When BeS (space group P4_2/mnm, No. 136) is calculated with PET-OMat-S (machine-learned potential), the volume per atom is 15.2 Å3/atom. When SrO (space group P4_2/mnm, No. 136) is calculated with SevenNet-0 (machine-learned potential), the volume per atom is 23.2 Å3/atom. Experiment gives SrO (Fm-3m) a volume of 14.99 Å³/atom (diffraction). When TaZn2Si (space group P4/mmm, No. 123) is calculated with r2SCAN+D3(BJ)-ATM, the volume per atom is 14.3 Å3/atom. When ordered HgSe0.5Te0.5 (space group Pmm2, No. 25) is calculated with r²SCAN, the volume per atom is 32.5 Å3/atom. When CdHgZn4Se6 (space group P3m1, No. 156) is calculated with LDA, the volume per atom is 24.2 Å3/atom. We ran rigid-ion Morse (force field) on pyrochlore Sc2Si2O7 (space group Fd-3m, No. 227) (pressure: 4 GPa) and found that its volume per atom is 9.5 Å3/atom. Experimentally, Sc2Si2O7 (C2/m) at ambient pressure has a volume of 11.47 Å³/atom (diffraction). When Si4GeC3 (space group P-43m, No. 215) is calculated with GGA-PBEsol, the volume per atom is 12.6 Å3/atom. When Eu2PdCuP2 (space group P-6m2) is calculated with HISS, the volume per atom is 20.8 Å3/atom.